W2RhAl5 (P4/mmm), neutral Al-on-Rh antisite, 32-atom cell, from the pure elements by MS-PBEl (remark: doubtful: it includes the strain energy of another functional's geometry) => formation energy -0.69 eV
MnCu₂Zn₆(100) (C2/m, #12), 10.5 Å thin film by HSE06 (remark: not the ground state) => magnetic moment 0.47 μB per atom
BaMgAuSi2 (F222) by OFR2 => density of states within about 0.4 eV of the Fermi level 0.293 states/eV per atom
InSiS₃ (P3̄1m, #162), sheet, 1-layer-thick film by HSE06+D3 => ionization energy 6.92 eV
pyrite-type RuO₂, N_O, 1-in-32 replacement by HSE06 => density of states within about 0.4 eV of the Fermi level 0.310 states/eV per atom
AuAg₂ (P6̄2m, #189), Li_Au (site 1 of 2), 1-in-9 replacement by r²SCAN => lattice constant a 8.019 Å, lattice constant c 2.817 Å, mean distance from the doped site to its 11 nearest neighbours 2.806 Å, change in volume per atom -0.890 %
SrTaIr(100) (P4/nmm, #129), 11.3 Å thin film by HSE06 (remark: doubtful: it includes the strain energy of another functional's geometry) => surface energy 1.47 J/m²
In3Ga2Sb5 (Cm), neutral Ga interstitial, 30-atom cell by r²SCAN => largest shift of a host atom 0.176 Å
TiAu₂Al (Fm3̄m, #225), Pt_Au, 1-in-16 replacement by r2SCAN+rVV10+SOC => substitution energy -1.03 eV
NiCu6 (P-1) by MACE-MPA-0 (machine-learned potential) => volume 11.9 Å³ per atom
MgTiRh₄Zn₂ (P4/mmm, #123), neutral Rh_Mg, 32 atoms per supercell by r2SCAN+SOC => density of states within about 0.4 eV of the Fermi level 0.491 states/eV per atom
ordered Hg₀.₆₂₅Zn₀.₃₇₅Te (P1, #1), Cd_Zn (site 2 of 3), 1-in-6 replacement by PET-MAD-S 1.6 (machine-learned potential) => substitution energy -0.03 eV
TaIrCoAl (R3m, #160), neutral Hᵢ, 32 atoms per supercell by r²SCAN (remark: doubtful: the moment doesn't fit the electron count, so bands are partly filled on this k-mesh) => theoretical widest gap near the Fermi level 0.328 eV, theoretical gap between filled and empty levels 0.000 eV
CaAg₄P₂ (P4₂/mnm, #136) by PBEsol => lowest optical phonon at the zone centre (negative if imaginary) 58.13 cm⁻¹
RuRh₃ (P6₃/mmc, #194) by r²SCAN => volume 13.7 Å³ per atom
MgVI4 (R-3m) by mBEEF => largest spin moment on one atom 2.720 μB
MnPtCuAl, (110) film, approximately 11 Å thick by r²SCAN => magnetic moment 1.05 μB per atom
Pd4Ag (R-3m) by PBEsol+DMFT => largest lasting moment of a d shell in the paramagnet 0.156 μB, largest instantaneous moment of a d shell 0.745 μB
ZnCdSi₂As₄ (I4̄, #82) by GLLB-SC => electron effective mass 0.09 electron masses
orthorhombic SiSe₂ (Ibam, #72), Be_Si, 1-in-12 replacement by r²SCAN (remark: doubtful: it includes the strain energy of another functional's geometry) => substitution energy 1.82 eV
Nb₃MoN₄ (Amm2, #38), C_N (next to 1 Mo and 5 Nb), C doping level: 8.33% by AM05 => density of states within about 0.4 eV of the Fermi level 0.213 states/eV per atom
wurtzite MgSe, P_Se, 1-in-24 replacement by WC => net spin moment of the cell 1 μB, largest spin moment on one atom 0.612 μB
VCoGe(010) (Pnma, #62), 5.5 Å thin film by PBEsol => surface energy 2.64 J/m²
SrInN, (100) film, approximately 10 Å thick, indexed in the ordered unit cell, with Tl on the outermost In sites by PBEsol => work function 3.23 eV
Mn₈N, (111) film, t ≈ 8 Å, outermost Mn atoms replaced with Ni by PBEsol => mean distance to the nearest neighbour 1.987 Å, height between the outermost atoms 6.099 Å, distance from a replaced site to the nearest atom of the rest of the film 1.831 Å
SmVO3 (Pnma), (001) surface, 5.4 Å film by PBEsol => surface energy 1.22 J/m²
AuCu₃ (I4/mmm, #139), Cd_Cu (site 1 of 2), 1-in-24 replacement by r2SCAN+SOC (remark: doubtful: it includes the strain energy of another functional's geometry) => substitution energy 0.21 eV
Pd₁₂Ag₃Cu (P4/mmm, #123), neutral Va_Ag (site 2 of 2), 32 atoms per supercell by r²SCAN => density of states within about 0.4 eV of the Fermi level 0.940 states/eV per atom
anticotunnite Li₂O(001), 11.7 Å thin film by GLLB-SC => theoretical band gap 7.21 eV; vs experimental value: bulk Li2O (Fm-3m): optical gap 6.6 eV (optical absorption)
AgBC₄N₄ (P4̄3m, #215), Pt_B, 1-in-4 replacement by r2SCAN+rVV10 => net spin moment of the cell 1 μB, largest spin moment on one atom 0.141 μB
Y₂PdAg (P4/mmm, #123) by PBEsol => volume 21.9 Å³ per atom
TaNbPd(100) (P4/nmm, #129), 4.9 Å thin film by r²SCAN => work function 3.91 eV